NbNiPt (C2/c) was studied in PET-OMat-S (machine-learned potential), where its aggregate shear-wave velocity VS equals 2.553 km s⁻¹ and its Debye temperature from elastic constants equals 347.1 K. RhCoP (P4/nmm) was studied in DFT (LDA), where its mean atomic volume equals 11.4 Å³ per atom. When Au5Sn (R32) is measured, the volume is 17.88 Å³/atom (diffraction). Within MACE-MPA-0 (machine-learned potential), Au5Sn (R32) is found to have a mean atomic volume of 19.0 Å³ per atom. Within DFT (LDA), 1T-SiTe2 (P-3m1) (uniaxial [11-20] strain of +2%) is found to have a mean atomic volume of 26.4 Å³ per atom. Co4P4SeS3 (R3) (+2.4% biaxial strain in the (10-10) plane) was studied in MACE-MPA-0+D3(BJ) (machine-learned potential), where its mean atomic volume equals 13.9 Å³ per atom. Within optB86b-vdW, NiCu2In4 (R-3m) is found to have a calculated energy gap of 0.00 eV. Within PET-OMat-S (machine-learned potential), HfNb2N (P4/nmm) is found to have an enthalpy of formation of -0.85 eV atom⁻¹. ScPt2Zn3 (P6/mmm) ((0001)-plane biaxial strain: +0.5%) was studied in HISS, where its calculated energy gap equals 0.00 eV.